Formula & Space group & System & Functional & Calculated band gap [eV] & experiment \\
\hline
dizirconium carbide & - & (001) thin film, t ≈ 9 Å, outermost Zr atoms replaced with V & r²SCAN & 0.00 & - \\
(010)-oriented CaLaO$_{4}$ surface & No. 8 & 6.0 Å thick film & AM05 & 0.00 & - \\
MgHgS2 & Pna21 & (010) surface, 8.1 Å film & HSE12s & 3.02 & - \\
wolframite-type scandium tantalate & - & - & r²SCAN & 4.61 & - \\
(11$\bar{2}$0)-oriented diyttrium carbide electride surface & - & 7.1 Å thick film & r²SCAN & 0.00 & bulk Y2C (R-3m): band gap 0 eV (metallic, no gap) \\
Sc$_{2}$AsS & No. 166 & - & r²SCAN & 0.00 & - \\
(001)-oriented IrCo$_{4}$ surface & No. 139 & 8.5 Å thick film & HSE06 & 0.00 & - \\
SrCaMg6 & P4/mmm & - & PBEsol & 0.00 & - \\
Cu$_{2}$Ge & No. 129 & - & WC & 0.00 & - \\
Zn5S2SeTe2 & I-4m2 & (100) surface, 4.0 Å film & HISS & 2.97 & - \\
Au$_{7}$Ag$_{2}$In$_{2}$ & No. 12 & - & r2SCAN+SOC & 0.00 & - \\
BeCu & Pm-3m & - & HSE06 & 0.00 & - \\
M'-type yttrium tantalate & - & - & evGW@r2SCAN & 6.54 & optical gap 5.1 eV (at an unstated temperature, from absorption and luminescence, on a powder) \\
ZrNi$_{2}$Ga & - & (110) thin film, t ≈ 8 Å, outermost Ga atoms replaced with In & r²SCAN & 0.00 & - \\
Co3Ni & R-3m & - & PBEsol & 0.00 & - \\
(101)-oriented Sr$_{2}$La$_{4}$Sn$_{3}$O$_{2}$ surface & No. 139 & 14.5 Å thick film & HSE06 & 0.00 & - \\
TaPd2Cu & I4/mmm & (100) surface, 7.7 Å film & LDA & 0.00 & - \\
Ba$_{3}$SrO$_{4}$ & No. 38 & - & evGW0@r2SCAN & 3.05 & - \\
(010)-oriented CaMg$_{2}$Rh surface & No. 62 & 11.7 Å thick film & r²SCAN & 0.00 & - \\
(100)-oriented RhPt$_{2}$Zn surface & No. 139 & 3.8 Å thick film & PBEsol & 0.00 & - \\
BeZnS$_{2}$ & - & (010) thin film, ~7 Å thick ({110} of the parent cubic lattice), outermost S replaced by Te & HSE06 & 2.81 & - \\
MgLa2P2 & - & (100) film, about 12 Å thick (on the ordered crystal's own axes), with Sm for the outermost La & HSE06 & 0.00 & - \\
(100)-oriented Ag$_{2}$H$_{2}$F$_{5}$ surface & No. 71 & 5.3 Å thick film & LDA & 0.00 & - \\
Ti6MoCo5 & Cmmm & - & HSE06 & 0.00 & - \\